Calculated properties

When TiTaZrAl5 (space group P4/mmm, tetragonal) is calculated with DFT-PBEsol, the elastic stiffness constant C33 is 225.7 GPa, the elastic stiffness constant C44 is 98.36 GPa, the Voigt-Reuss-Hill Poisson ratio ν_VRH is 0.224, the speed of sound (longitudinal, polycrystalline) is 6.350 km/s, the polycrystalline shear wave velocity is 3.785 km/s and the elastic-constant Debye temperature TD is 489.6 K. We ran DFT-PBEsol on BaZnSi3 (space group I-4m2, tetragonal) and found that its elastic stiffness constant C33 is 123.6 GPa, its elastic stiffness constant C44 is 44.86 GPa, its Drude plasma energy ħω_p averaged over directions is 4.819 eV, its Drude plasma frequency for light polarized in the basal plane is 5.769 eV, its Drude plasma energy ħω_p along the c axis is 1.760 eV and its ρ × λ (directional average) is 16.33 10⁻¹⁶ Ω m². When Y2ZnPt3 (space group R-3m, rhombohedral) is calculated with DFT-PBEsol, the elastic stiffness constant C33 is 265.6 GPa, the elastic stiffness constant C44 is 37.91 GPa, the Voigt-Reuss-Hill Poisson ratio ν_VRH is 0.316, the speed of sound (longitudinal, polycrystalline) is 4.354 km/s, the polycrystalline shear wave velocity is 2.256 km/s and the elastic-constant Debye temperature TD is 287.0 K. We ran DFT-PBEsol on Ba2Mg3In (space group R-3m) and found that its elastic stiffness constant C33 is 49.25 GPa, its elastic stiffness constant C44 is 15.56 GPa, its Voigt-Reuss-Hill Poisson ratio ν_VRH is 0.251, its speed of sound (longitudinal, polycrystalline) is 3.442 km/s, its polycrystalline shear wave velocity is 1.985 km/s and its elastic-constant Debye temperature TD is 208.3 K. We ran DFT-HSE06 on Ga2AlN2P (space group P3m1) and found that its elastic stiffness constant C33 is 316.9 GPa, its elastic stiffness constant C44 is 66.04 GPa, its Voigt-Reuss-Hill Poisson ratio ν_VRH is 0.274, its calculated Vickers hardness (empirical relation) is 11.50 GPa, its speed of sound (longitudinal, polycrystalline) is 7.346 km/s and its polycrystalline shear wave velocity is 4.101 km/s. We ran DFT-PBEsol on NaCuHgSnS4 (space group I-4, tetragonal) and found that its elastic stiffness constant C33 is 62.22 GPa, its elastic stiffness constant C44 is 21.62 GPa, its Voigt-Reuss-Hill Poisson ratio ν_VRH is 0.369, its speed of sound (longitudinal, polycrystalline) is 3.924 km/s, its polycrystalline shear wave velocity is 1.788 km/s and its elastic-constant Debye temperature TD is 209.7 K. When Ta2Mo4C3N3 (space group P3m1, trigonal) is calculated with DFT-PBEsol, the elastic stiffness constant C33 is 663.2 GPa, the elastic stiffness constant C44 is 156.4 GPa, the Voigt-Reuss-Hill Poisson ratio ν_VRH is 0.283, the speed of sound (longitudinal, polycrystalline) is 7.334 km/s, the polycrystalline shear wave velocity is 4.034 km/s and the elastic-constant Debye temperature TD is 618.3 K. When MoPd3 (space group P6_3/mmc, hexagonal) is calculated with HSE12s, the elastic stiffness constant C33 is 391.4 GPa, the elastic stiffness constant C44 is 66.63 GPa, the Voigt-Reuss-Hill Poisson ratio ν_VRH is 0.344, the speed of sound (longitudinal, polycrystalline) is 5.345 km/s, the polycrystalline shear wave velocity is 2.604 km/s and the elastic-constant Debye temperature TD is 356.2 K. We ran DFT-PBEsol on RbMgInBr6 (space group P312, trigonal) and found that its elastic stiffness constant C33 is 13.78 GPa, its elastic stiffness constant C44 is 5.73 GPa, its Voigt-Reuss-Hill Poisson ratio ν_VRH is 0.314, its speed of sound (longitudinal, polycrystalline) is 2.455 km/s, its polycrystalline shear wave velocity is 1.278 km/s and its elastic-constant Debye temperature TD is 130.2 K. We ran DFT-HSE06 on MgNb2Ir3 (space group P4/mmm, tetragonal) and found that its elastic stiffness constant C33 is 304.7 GPa, its elastic stiffness constant C44 is 114.4 GPa, its Voigt-Reuss-Hill Poisson ratio ν_VRH is 0.370, its speed of sound (longitudinal, polycrystalline) is 4.577 km/s, its polycrystalline shear wave velocity is 2.077 km/s and its elastic-constant Debye temperature TD is 279.9 K. We ran DFT-PBEsol on YRu2Zn2C (space group P4/mmm, tetragonal) and found that its elastic stiffness constant C33 is 241.8 GPa, its elastic stiffness constant C44 is 64.37 GPa, its Drude plasma energy ħω_p averaged over directions is 4.074 eV, its Drude plasma frequency for light polarized in the basal plane is 4.243 eV, its Drude plasma energy ħω_p along the c axis is 3.715 eV and its ρ × λ (directional average) is 14.99 10⁻¹⁶ Ω m². We ran DFT-PBEsol on CaNi2Zn2 (space group I4/mmm, tetragonal) and found that its elastic stiffness constant C33 is 139.3 GPa, its elastic stiffness constant C44 is 42.03 GPa, its Voigt-Reuss-Hill Poisson ratio ν_VRH is 0.345, its speed of sound (longitudinal, polycrystalline) is 4.738 km/s, its polycrystalline shear wave velocity is 2.305 km/s and its elastic-constant Debye temperature TD is 306.8 K. When GaAlPN (space group P-4m2) is calculated with DFT-r2SCAN, the elastic stiffness constant C33 is 181.4 GPa, the elastic stiffness constant C44 is 97.30 GPa, the Voigt-Reuss-Hill Poisson ratio ν_VRH is 0.253, the calculated Vickers hardness (empirical relation) is 11.40 GPa, the speed of sound (longitudinal, polycrystalline) is 7.659 km/s and the polycrystalline shear wave velocity is 4.406 km/s. When Sr2GeSe3 (space group P-3m1, trigonal) is calculated with DFT-PBEsol, the elastic stiffness constant C33 is 81.49 GPa, the elastic stiffness constant C44 is 43.84 GPa, the Voigt-Reuss-Hill Poisson ratio ν_VRH is 0.249, the speed of sound (longitudinal, polycrystalline) is 4.320 km/s, the polycrystalline shear wave velocity is 2.496 km/s and the elastic-constant Debye temperature TD is 274.4 K. When CaSc2Te3 (space group P-3m1, trigonal) is calculated with DFT-PBEsol, the elastic stiffness constant C33 is 86.38 GPa, the elastic stiffness constant C44 is 46.94 GPa, the Drude plasma energy ħω_p averaged over directions is 3.010 eV, the Drude plasma frequency for light polarized in the basal plane is 3.534 eV, the Drude plasma energy ħω_p along the c axis is 1.486 eV and the ρ × λ (directional average) is 26.84 10⁻¹⁶ Ω m². We ran DFT-PBEsol on Ca2CN2F2 (space group P-3m1, trigonal) and found that its elastic stiffness constant C33 is 154.2 GPa, its elastic stiffness constant C44 is 10.07 GPa, its Voigt-Reuss-Hill Poisson ratio ν_VRH is 0.379, its speed of sound (longitudinal, polycrystalline) is 6.339 km/s, its polycrystalline shear wave velocity is 2.797 km/s and its elastic-constant Debye temperature TD is 390.1 K. We ran DFT-PBEsol on La2Pd2SnAs (space group P-6m2, hexagonal) and found that its elastic stiffness constant C33 is 90.94 GPa, its elastic stiffness constant C44 is 35.45 GPa, its Drude plasma energy ħω_p averaged over directions is 2.957 eV, its Drude plasma frequency for light polarized in the basal plane is 3.267 eV, its Drude plasma energy ħω_p along the c axis is 2.208 eV and its ρ × λ (directional average) is 24.39 10⁻¹⁶ Ω m². When LaZrB4 (space group P6/mmm) is calculated with DFT-PBEsol, the elastic stiffness constant C33 is 391.8 GPa, the elastic stiffness constant C44 is 176.6 GPa, the Voigt-Reuss-Hill Poisson ratio ν_VRH is 0.143, the speed of sound (longitudinal, polycrystalline) is 7.952 km/s, the polycrystalline shear wave velocity is 5.134 km/s and the elastic-constant Debye temperature TD is 739.9 K. We ran vdW-DF3-opt1 on Hf3LiAl2 (space group P4/mmm, tetragonal) and found that its elastic stiffness constant C33 is 77.93 GPa, its elastic stiffness constant C44 is 39.51 GPa, its Voigt-Reuss-Hill Poisson ratio ν_VRH is 0.296, its speed of sound (longitudinal, polycrystalline) is 3.684 km/s, its polycrystalline shear wave velocity is 1.984 km/s and its elastic-constant Debye temperature TD is 249.6 K. When Ca2Rh3In (space group R-3m, rhombohedral) is calculated with DFT-HSE06, the elastic stiffness constant C33 is 200.1 GPa, the elastic stiffness constant C44 is 38.50 GPa, the Voigt-Reuss-Hill Poisson ratio ν_VRH is 0.320, the speed of sound (longitudinal, polycrystalline) is 4.773 km/s, the polycrystalline shear wave velocity is 2.458 km/s and the elastic-constant Debye temperature TD is 306.3 K. When HfSn3S5Se3 (space group R3m) is calculated with DFT-PBEsol, the elastic stiffness constant C33 is 74.28 GPa, the elastic stiffness constant C44 is 20.17 GPa, the Voigt-Reuss-Hill Poisson ratio ν_VRH is 0.246, the speed of sound (longitudinal, polycrystalline) is 3.590 km/s, the polycrystalline shear wave velocity is 2.083 km/s and the elastic-constant Debye temperature TD is 237.9 K. We ran DFT-PBEsol on KNaCdSnS4 (space group I-4, tetragonal) and found that its elastic stiffness constant C33 is 20.85 GPa, its elastic stiffness constant C44 is 12.17 GPa, its highest Γ-point phonon frequency of the simulation cell is 349.4 cm-1, its Voigt-Reuss-Hill Poisson ratio ν_VRH is 0.333, its speed of sound (longitudinal, polycrystalline) is 3.450 km/s and its polycrystalline shear wave velocity is 1.728 km/s. When HfSnS3Te (space group P3m1, trigonal) is calculated with rVV10, the elastic stiffness constant C33 is 35.56 GPa, the elastic stiffness constant C44 is 4.32 GPa and the Voigt-Reuss-Hill Poisson ratio ν_VRH is 0.325. We ran DFT-HSE06 on BaRuIrGe2 (space group I-4m2, tetragonal) and found that its elastic stiffness constant C33 is 78.35 GPa, its elastic stiffness constant C44 is 57.66 GPa, its Voigt-Reuss-Hill Poisson ratio ν_VRH is 0.181, its speed of sound (longitudinal, polycrystalline) is 4.116 km/s, its polycrystalline shear wave velocity is 2.569 km/s and its elastic-constant Debye temperature TD is 306.6 K. When Ba2Sr2Pd (space group P4/mmm, tetragonal) is calculated with DFT-PBEsol, the elastic stiffness constant C33 is 36.75 GPa, the elastic stiffness constant C44 is 9.26 GPa, the Drude plasma energy ħω_p averaged over directions is 2.535 eV, the Drude plasma frequency for light polarized in the basal plane is 2.654 eV, the Drude plasma energy ħω_p along the c axis is 2.278 eV and the ρ × λ (directional average) is 30.44 10⁻¹⁶ Ω m². We ran DFT-PBEsol on ThCr2Si2-type BaRu2As2 (space group I4/mmm, tetragonal) and found that its elastic stiffness constant C33 is 89.38 GPa, its elastic stiffness constant C44 is 37.02 GPa, its Voigt-Reuss-Hill Poisson ratio ν_VRH is 0.277, its speed of sound (longitudinal, polycrystalline) is 4.331 km/s, its polycrystalline shear wave velocity is 2.404 km/s and its elastic-constant Debye temperature TD is 290.3 K. Experimentally, it has a Debye temperature of 271 K (ThCr2Si2-type tetragonal, ceramic, calorimetric, low-temperature heat capacity). When SrLaAu2P2 (space group P-3m1, trigonal) is calculated with DFT-PBEsol, the elastic stiffness constant C33 is 110.4 GPa, the elastic stiffness constant C44 is 39.04 GPa, the Drude plasma energy ħω_p averaged over directions is 2.464 eV, the Drude plasma frequency for light polarized in the basal plane is 2.862 eV, the Drude plasma energy ħω_p along the c axis is 1.355 eV and the ρ × λ (directional average) is 30.66 10⁻¹⁶ Ω m². We ran DFT-HSE06 on CrNi4 (space group I4/m, tetragonal) and found that its elastic stiffness constant C33 is 311.9 GPa, its elastic stiffness constant C44 is 141.8 GPa, its Voigt-Reuss-Hill Poisson ratio ν_VRH is 0.331, its speed of sound (longitudinal, polycrystalline) is 6.303 km/s, its polycrystalline shear wave velocity is 3.165 km/s and its elastic-constant Debye temperature TD is 483.6 K. When Hf2S3Te (space group P3m1, trigonal) is calculated with rVV10, the elastic stiffness constant C33 is 42.64 GPa, the elastic stiffness constant C44 is 9.76 GPa and the Voigt-Reuss-Hill Poisson ratio ν_VRH is 0.245. When Ta3W2Co (space group P4/mmm, tetragonal) is calculated with DFT-PBEsol, the elastic stiffness constant C33 is 402.9 GPa, the elastic stiffness constant C44 is 67.52 GPa, the Voigt-Reuss-Hill Poisson ratio ν_VRH is 0.356, the speed of sound (longitudinal, polycrystalline) is 4.600 km/s, the polycrystalline shear wave velocity is 2.175 km/s and the elastic-constant Debye temperature TD is 291.0 K. We ran DFT-PBEsol on Zr4Ta4ZnAu3 (space group I4mm) and found that its elastic stiffness constant C33 is 222.1 GPa, its elastic stiffness constant C44 is 69.79 GPa, its Voigt-Reuss-Hill Poisson ratio ν_VRH is 0.338, its speed of sound (longitudinal, polycrystalline) is 4.222 km/s, its polycrystalline shear wave velocity is 2.089 km/s and its elastic-constant Debye temperature TD is 264.1 K. When CaAl2Si2O8 (space group P-3) is calculated with DFT-PBEsol, the elastic stiffness constant C33 is 158.8 GPa, the elastic stiffness constant C44 is 35.74 GPa, the Voigt-Reuss-Hill Poisson ratio ν_VRH is 0.303, the speed of sound (longitudinal, polycrystalline) is 7.664 km/s, the polycrystalline shear wave velocity is 4.072 km/s and the elastic-constant Debye temperature TD is 578.8 K. Experimentally, CaAl2Si2O8 (Ca-feldspar, P-1) has a transverse speed of sound of 3.75 km/s. Experimentally, CaAl2Si2O8 (P-1) has a Debye temperature of 546 K (298 K, from elastic constants). Experimentally, CaAl2Si2O8 (anorthite, P-1) has a Poisson's ratio of 0.29 (298 K, average over crystal directions) and a longitudinal speed of sound of 7050 m/s (298 K, average over crystal directions).